First-principles data

Within MACE-MPA-0 (machine-learned potential), Cs2S3 (space group Cmc21) is found to have a volume of 37 Å³/atom. Experimentally, it has a volume of 34.21 Å³/atom (diffraction).

Within GGA-PBE, cubic MgZn3O4 (space group Pm-3m) is found to have a volume of 10 Å³/atom.

Zn6S5Se (space group P3m1) was studied in PET-MAD-S 1.6 (machine-learned potential), where its volume equals 20 Å³/atom.

monoclinic Au4PO4I (space group C2/m) was studied in GGA-PBEsol, where its volume equals 17 Å³/atom.